Calculated properties

Q: What does DFT (PBEsol) give for GaMgO4Sc (space group No. 160)?
A: The calculated band gap is 3.22 eV.

Q: What does DFT (PBE) give for the (100) face of N2VW (space group No. 44) (5.7 Å film)?
A: The calculated band gap is 0.00 eV.

Task: estimate the HSE06@PBE result for Al5As4P (space group No. 82).
Answer: calculated band gap 2.12 eV

Q: What does DFT (LDA) give for the (010) face of CoSi4Ti (space group No. 38) (6.9 Å film)?
A: The calculated band gap is 0.00 eV.

Q: What does DFT (r2SCAN) give for the (100) face of Al4As5Ga (space group No. 44) (4.0 Å film)?
A: The calculated band gap is 2.19 eV.

Q: What does DFT (r2SCAN) give for a (001) film of MnTe2 (about 8 Å thick)?
A: The calculated band gap is 0.00 eV.

Q: What does DFT (PBE) give for hexagonal GeO2?
A: The calculated band gap is 3.09 eV.
Experiment gives it a band gap of 6.6 eV (hexagonal, quartz type).

Q: What does rev-vdW-DF2 give for a sheet of SSeZr (space group No. 156) (1 layer)?
A: The calculated band gap is 0.71 eV.
In the lab, bulk SSeZr (alloy, P-3m1) shows a band gap of 1.32 eV (optical absorption).

Q: What does PBEsol+U give for BaHfO6SrTi (space group No. 47)?
A: The calculated band gap is 2.66 eV.

Q: What does hybrid DFT (HSE06) give for a sheet of WTeS (space group C2/m) (2 layers)?
A: The calculated band gap is 1.44 eV.

Q: What does AM05 give for the (010) face of InSn (space group No. 12) (11.3 Å film)?
A: The calculated band gap is 0.00 eV.
In experiments on bulk InSn (phase not stated), the band gap is 0 eV (a metal, no gap).

Q: What does DFT (PBE) give for AlIn3P4 (space group P-43m)?
A: The calculated band gap is 1.07 eV.
Experimentally, AlIn3P4 (alloy, P63mc) has a band gap of 2.05 eV (nanostructure, 300 K, cathodoluminescence).

Q: What does HSE06@PBE give for SeTeW (space group No. 6)?
A: The calculated band gap is 1.27 eV.

Q: What does DFT (r2SCAN) give for Ba3SrTaNbO9 (space group P3m1)?
A: The calculated band gap is 3.63 eV.

Q: What does DFT (PBE) give for CSi3 (space group No. 115)?
A: The calculated band gap is 0.00 eV.

Task: estimate the PBE+D3(BJ) result for a sheet of S7TeW4 (space group No. 8) (1 layer).
Answer: calculated band gap 1.73 eV

Q: What does r²SCAN+rVV10 give for the (001) surface of α-PbF2 (space group Pnma) (15.3 Å film)?
A: The calculated band gap is 4.83 eV.
In experiments on bulk PbF2 (Fm-3m), the band gap is 5.84 eV (298 K, reflectance).

Task: estimate the DFT (LDA) result for the (001) face of orthorhombic NiSiTi (10.4 Å film).
Answer: calculated band gap 0.00 eV

Task: estimate the DFT (PBEsol) result for the (11-20) face of BInP2 (space group No. 160) (7.3 Å film).
Answer: calculated band gap 0.54 eV

Task: estimate the DFT (r2SCAN) result for BNbS4 (space group No. 141).
Answer: calculated band gap 0.70 eV

Task: estimate the DFT (PBE) result for AuInSeTe (space group No. 160).
Answer: calculated band gap 0.00 eV

Task: estimate the DFT (PBE) result for the (001) face of NaCl-type SSr (17.7 Å film).
Answer: calculated band gap 2.36 eV
Experiment gives bulk SSr (Fm-3m) a band gap of 4.1 eV (298 K).

Q: What does DFT (r2SCAN) give for TaW6 (space group I4/mmm)?
A: The calculated band gap is 0.00 eV.

Task: estimate the HSE06@PBE result for the (110) face of CsKO (space group No. 216) (11.7 Å film).
Answer: calculated band gap 2.32 eV

Task: estimate the hybrid DFT (HSE06) result for the (11-20) surface of Zn2AsBr (space group R3m) (6.1 Å film).
Answer: calculated band gap 2.32 eV

Task: estimate the DFT (PBE) result for the (010) face of GeO4Sn (space group No. 65) (9.8 Å film).
Answer: calculated band gap 0.96 eV

Q: What does DFT (PBE) give for the (10-11) surface of T2-MgAl2C2 (space group P-3m1) (5.2 Å film)?
A: The calculated band gap is 1.28 eV.

Q: What does HSE06@PBE give for the (001) face of K2NiF4-type Ba2O4Pb (6.7 Å film)?
A: The calculated band gap is 2.50 eV.
Experiment gives bulk Ba2O4Pb (tetragonal, I4/mmm) a band gap of 1.7 eV (powder).

Q: What does HSE03 give for BiGe2S5Sb (space group No. 8)?
A: The calculated band gap is 0.59 eV.

Q: What does revPBE give for the (001) face of cubic SnTe (9.4 Å film)?
A: The calculated band gap is 0.30 eV.
As measured, bulk SnTe (NaCl type, Fm-3m) has a band gap of 0.18 eV (300 K).

Task: estimate the DFT (r2SCAN) result for the (001) face of alpha-cristobalite O2Si (8.8 Å film).
Answer: calculated band gap 4.15 eV
When bulk O2Si (quartz, P3121) is measured, the band gap is 9.0 eV (approximate).

Task: estimate the hybrid DFT (HSE06) result for a (100) film of O4TiZr (about 10 Å thick, with Se for the outermost O).
Answer: calculated band gap 3.47 eV